First-principles data

crystal & symmetry & system & experiment & functional & result \\
\hline
Ba$_2$Bi$_2$O$_5$ & Pbam & - & - & DFT-HSE06 & computed band gap 1.70 eV \\
LiMoAsO6 & R3 & - & - & DFT-r2SCAN & computed band gap 2.23 eV \\
LiTe3 & R-3m & element: Te & - & r²SCAN, initial state alone & mean initial-state estimate of the Te 3d5/2 binding energy 572.78 eV; range of the initial-state estimates of Te 3d5/2 over the sites 1.02 eV \\
Rb$_2$Sn$_2$O$_3$ & R$\bar{3}$m & - & volume 23.07 Å³/atom (diffraction) & DFT-HSE06 & volume 23.7 Å³ per atom \\
Sc$_2$HfZrSb$_2$ & P$\bar{4}$m2 & - & - & DFT-r2SCAN & resistivity at 300 K of a square wire 8 nm wide in r2SCAN 52.4 μΩ cm \\
LuPdPb & P-62m & - & - & DFT-r2SCAN & density 12.44 g/cm³; energy above competing phases -11 meV/atom; cohesive energy 4.48 eV/atom; states at Fermi level 0.32 per eV per atom \\
RbCaAg2Te4 & I4mm & - & - & r²SCAN+rVV10 & formation energy -0.77 eV per atom \\
Ra2AuPb & Fm-3m & - & - & DFT-PBEsol & logarithmic mean energy of the phonons that couple 4.4 meV; London penetration depth without defects 61 nm; coherence length without defects 965 nm; product of λ and the phonons' mean square energy 17 meV² \\
LiCdBi & F$\bar{4}$3m & - & - & DFT-r2SCAN & formation energy -0.35 eV per atom \\
CsNi$_2$Sb$_2$ & C2/m & spin polarization neglected & - & DFT-r2SCAN & density 5.97 g/cm³; cohesive energy 3.32 eV/atom; states at Fermi level 0.397 per eV per atom \\
alpha-LiSiON & - & - & - & DFT-r2SCAN & density 2.76 g/cm³; energy above competing phases -15 meV/atom; cohesive energy 5.51 eV/atom \\
NaCaBi & P6$_3$/mmc & temperature: 300, doping: 20 & - & a relaxation time of 10 fs in PBE with spin-orbit coupling & peak power factor with electrons at 300 K for 10 fs 13.6 μW/(cm K²); peak power factor with holes at 300 K for 10 fs 8.5 μW/(cm K²) \\
Li2IrSi & F-43m & - & - & DFT-r2SCAN & phonon-limited resistivity at 300 K along the best direction in r2SCAN 9.00 μΩ cm; ratio of the highest to the lowest resistivity by direction in r2SCAN 1; phonon-limited resistivity at 77 K by Ziman's formula in r2SCAN 1.36 μΩ cm; rise of the phonon-limited resistivity with temperature at 300 K in r2SCAN 0.39 % per K; Drude lifetime of the electrons at 300 K in r2SCAN 10.0 fs; plasma energy in r2SCAN 7.37 eV \\
In$_2$Al$_2$BiAs$_3$ & P3m1 & - & - & optB86b-vdW & computed band gap 0.00 eV \\
Ho$_5$Mg$_3$P$_5$S$_2$ & P3m1 & element: Mg & - & DFT-r2SCAN & mean screening shift of Mg 2p3/2 0.60 eV \\
Li$_6$PtSi$_2$ & P3m1 & - & - & DFT-PBEsol & net magnetic moment 0.00 μB per atom \\
BaSrCu$_4$O$_4$ & I$\bar{4}$m2 & - & - & DFT-HSE06 & computed least direct gap 2.95 eV \\
NaLiAgBi & Pbam & - & - & r²SCAN+rVV10 & volume 30.1 Å³ per atom \\
LiZnGe & P-6m2 & - & - & r²SCAN, for the best-conducting or the mean polarisation & energy of the lowest plasmon for the best-conducting or the mean polarisation 14.29 eV \\
TaSbO$_4$ & C2/c & - & - & r²SCAN+rVV10 & net magnetic moment 0.00 μB per atom \\
Mo$_3$Tc & Cmcm & - & - & DFT-r2SCAN & formation energy 0.03 eV per atom \\
YHSe & P$\bar{6}$m2 & - & - & strained cells' stresses (r²SCAN) & longitudinal modulus, as AMSET was given it 176 GPa \\
PbBi & P4/mmm & - & - & DFT-r2SCAN & net magnetic moment 0.00 μB per atom \\
TiH$_2$ & P6$_3$mc & - & TiH2 (phase not stated): formation enthalpy -144 kJ/mol (298 K) & DFT-PBE & formation energy -0.40 eV per atom \\
Na$_3$Cu$_4$Se$_4$ & P2/m & - & - & r²SCAN+rVV10, for the best-conducting or the mean polarisation & energy of the lowest plasmon for the best-conducting or the mean polarisation 1.60 eV \\
RhAsTe & P2$_1$3 & - & RhAsTe (pyrite-type derivative): density 8.66 g/cm³ (298 K, X-ray density) & DFT-r2SCAN & density 8.50 g/cm³; energy above competing phases 8 meV/atom; cohesive energy 4.08 eV/atom \\
GaS & R$\bar{3}$m & - & GaS (P63/mmc): refractive index 2.715 (at 633 nm) & an independent-particle absorption spectrum (r²SCAN+rVV10, shifted to HSE06's gap) & birefringence at 589 nm 0.017; refractive index at 589 nm 2.62; computed height of the onset of absorption above the band gap 0.37 eV \\
layered LiRhO2 & R-3m & - & - & Boltzmann equation in r²SCAN & mean lattice thermal conductivity at 300 K by the Boltzmann equation in r2SCAN 6.35 W/(m K); lattice thermal conductivity in r2SCAN at 300 K in grains of 20 nm 4.2 W/(m K) \\
Nb$_4$NiB & P4/mcc & - & - & r²SCAN+rVV10 & density 8.41 g/cm³; energy above competing phases 55 meV/atom; cohesive energy 6.72 eV/atom; states at Fermi level 0.53 per eV per atom \\
TlReO4 & P213 & no spin & - & DFT-r2SCAN & computed band gap 4.18 eV \\
RaAu$_2$ & P6/mmm & - & - & DFT-r2SCAN & formation energy -0.75 eV per atom \\
Mg$_2$TaN$_3$ & Cmc2$_1$ & - & - & DFT-r2SCAN & density 5.70 g/cm³; energy above competing phases 51 meV/atom; cohesive energy 5.56 eV/atom \\